{"compound": "BaSCl", "space_group": "C2/m", "method": "TASK", "electron effective mass [m₀]": 1.32}
{"compound": "TlSbF₆ (thallium hexafluoroantimonate)", "space_group": "R-3", "method": "PET-MAD-S 1.6 (machine-learned potential)", "lowest zone-centre optic mode frequency (negative when imaginary) [cm⁻¹]": 45.53}
{"compound": "MoReSe₄", "system": "freestanding sheet, uniaxially strained by +1% along a shortest lattice vector, transverse dimensions unchanged", "method": "PBEsol", "D(E) averaged from about 0.2 eV below to about 0.2 eV above E_F [states/eV per atom]": 0.455, "energy relative to the unstrained structure [meV/atom]": 0.943, "uniaxial stress as force per unit width (positive for tension) [N/m]": 0.973}
{"compound": "WNi₈", "space_group": "I4/mmm", "method": "BEEF-vdW", "ΔH_f [eV atom⁻¹]": -0.06}
{"compound": "Sn₅STe₄", "space_group": "Imm2", "system": "under biaxial strain of +3% in the (100) plane, other dimensions fixed", "method": "HSE06", "theoretical E_g [eV]": 0.46}
{"compound": "GeIn₂Te₄", "space_group": "I-4", "method": "PBEsol", "volume per atom [Å³/atom]": 35.0}
{"compound": "V₂Al", "space_group": "Cmcm", "method": "r²SCAN", "D(E) averaged from about 0.2 eV below to about 0.2 eV above E_F [states/eV per atom]": 0.812, "modulus of rigidity (Hill average) [GPa]": 70.60, "aggregate Young's modulus Y (VRH) [GPa]": 185.6, "relative energy E_rel (reference: I4/mmm structure) [meV/atom]": 27.35, "Poisson's ratio (Voigt–Reuss–Hill average)": 0.314, "longitudinal acoustic velocity (polycrystalline average) [km/s]": 7.110}
{"compound": "GeSi₆C₇", "space_group": "Imm2", "method": "PBEsol", "theoretical smallest valence-to-conduction band gap at the same k-point [eV]": 1.183}
{"compound": "In₅Ga₂PSb₆", "space_group": "R3m", "system": "under biaxial strain of +2% in the (0001) plane, other dimensions fixed", "method": "r²SCAN", "energy relative to the unstrained structure [meV/atom]": 8.646, "half-trace of the in-plane stress tensor (compression negative) [GPa]": 2.097}
{"compound": "MnFe₂PtCo₂", "space_group": "P4mm", "method": "r²SCAN", "remark": "doubtful: it relaxed to a cell whose proportions differ from the given one's by over 8%", "magnetic moment [μB/atom]": 0.00}
{"compound": "Co₁₃Fe₃", "space_group": "Amm2", "method": "PBEsol", "remark": "doubtful", "D(E) averaged from about 0.4 eV below to about 0.4 eV above E_F [states/eV per atom]": 1.136, "spin polarisation of the electronic states near the Fermi level [%]": -44.63, "highest spin moment of any atom [μ_B]": 2.524}
{"compound": "Sn₄GeSi₃", "space_group": "Cm", "method": "SevenNet-0 (machine-learned potential)", "Debye temperature from elastic constants [K]": 188.9}
{"compound": "CrPt₅", "space_group": "Pm", "system": "+2.4% strain applied along the [010] axis", "method": "HSE06", "D(E) averaged from about 0.4 eV below to about 0.4 eV above E_F [states/eV per atom]": 0.602, "highest spin moment of any atom [μ_B]": 3.477, "energy relative to the unstrained structure [meV/atom]": 9.468, "σ_uniaxial (tensile > 0) [GPa]": 8.126}
{"compound": "CaBNO₅", "space_group": "P3₁21", "method": "r²SCAN", "calculated density [g/cm3]": 3.066, "average distance from each atom to its closest neighbor [angstrom]": 1.512, "lattice parameter along the a axis [angstrom]": 6.441, "lattice parameter c [angstrom]": 6.554, "average distance from the N site to its 4 nearest neighbors [angstrom]": 1.413}
{"compound": "rhombohedral lanthanum gallate", "system": "+3.6% [0001]/[1-100] shear strain", "method": "WC", "hole conductivity effective mass (directional harmonic mean) [m₀]": 1.287}
{"compound": "Hf₂MoCo₆Al₃", "space_group": "P4/mmm", "system": "+1.2% biaxial strain parallel to (001)", "method": "PBEsol", "lattice strain Δd/d_0 of the (001) planes [%]": -1.118}
{"compound": "GdBi₂O₄Cl", "space_group": "P4/mmm", "system": "-1% biaxial strain parallel to (001)", "method": "PBEsol", "volume per atom [Å³/atom]": 16.4, "experiment": "unstrained GdBi2O4Cl (P4/mmm): volume = 16.75 Å³/atom (diffraction)"}
{"compound": "CoNi₅", "space_group": "P2/m", "system": "+1.5% biaxial strain parallel to (100)", "method": "LAK", "theoretical E_g [eV]": 0.00}
{"compound": "InBi (indium bismuthide)", "space_group": "P4/nmm", "method": "PBEsol", "remark": "doubtful: it relaxed to a cell whose proportions differ from the given one's by over 8%", "D(E) averaged from about 0.2 eV below to about 0.2 eV above E_F [states/eV per atom]": 0.291, "mean Fermi speed [10⁵ m/s]": 6.614}
{"compound": "Al4BN4Sb", "space_group": "R3m", "system": "at 1 GPa", "method": "PBEsol", "theoretical E_g [eV]": 0.00}
{"compound": "Cs₅KSb₂", "space_group": "P-6m2", "method": "PBEsol", "remark": "doubtful: the gap is so narrow that the bands may be crossed or inverted", "theoretical smallest valence-to-conduction band gap at the same k-point [eV]": 0.387}
{"compound": "Sc₈SnSi₃N₂", "space_group": "Amm2", "method": "PBEsol", "volume per atom [Å³/atom]": 18.1}
{"compound": "HfB12", "space_group": "Fm-3m", "method": "rSCAN", "remark": "doubtful: it includes the strain energy of another functional's geometry", "ΔH_f [eV atom⁻¹]": -0.21}
{"compound": "CsKMgPb", "space_group": "P2₁/m", "method": "r²SCAN", "bulk modulus [GPa]": 12}
{"compound": "TaNbN₂", "space_group": "Pm", "system": "Pm ordering, 33% unlike pairs", "method": "SevenNet-0 (machine-learned potential)", "volume per atom [Å³/atom]": 11.7}
{"compound": "Sc₄Pd₄SnPb", "space_group": "P4/mnc", "method": "MACE-MPA-0 (machine-learned potential)", "modulus of rigidity (Hill average) [GPa]": 34.86, "aggregate Young's modulus Y (VRH) [GPa]": 92.01, "maximum zone-centre vibrational frequency of the computational cell [cm⁻¹]": 211.9, "configurational energy (P4/m ordering taken as zero) [meV/atom]": -1.848, "Poisson's ratio (Voigt–Reuss–Hill average)": 0.320, "longitudinal acoustic velocity (polycrystalline average) [km/s]": 4.088}
{"compound": "ZrMo₂O₈ (zirconium molybdate)", "space_group": "P-3m1", "system": "pressure: 6 GPa", "method": "r2SCAN0", "theoretical E_g [eV]": 5.36}
{"compound": "1T-zirconium ditelluride", "space_group": "P-3m1", "method": "r2SCAN+D3(BJ)", "lattice parameter along the a axis [angstrom]": 3.983, "lattice parameter c [angstrom]": 6.706, "calculated density [g/cm3]": 6.243, "average distance from each atom to its closest neighbor [angstrom]": 2.902, "minimum first-shell distance around Te [angstrom]": 2.902, "d_max from Te to its first coordination shell [angstrom]": 2.902, "experiment": "a = 3.952, c = 6.66 Å (hexagonal), density = 6.38 g/cm³"}
{"compound": "SrMnSn", "space_group": "P4/nmm", "system": "pressure: 2 GPa", "method": "r²SCAN", "magnetic moment [μB/atom]": 0.00}
{"compound": "CrPt₂", "space_group": "Immm", "method": "PBEsol", "remark": "not the ground state; doubtful; without LO-TO splitting", "ω_max(Γ) [cm⁻¹]": 208}
{"compound": "Po", "space_group": "R-3m", "method": "vdW-DF2", "remark": "doubtful", "D(E) averaged from about 0.2 eV below to about 0.2 eV above E_F [states/eV per atom]": 0.707, "mean Fermi speed [10⁵ m/s]": 13.51}
{"compound": "Ti₅S₄Se₆", "space_group": "C2/m", "method": "r2SCAN+D3(BJ)", "average distance from the Ti site to its 6 nearest neighbors [angstrom]": 2.495}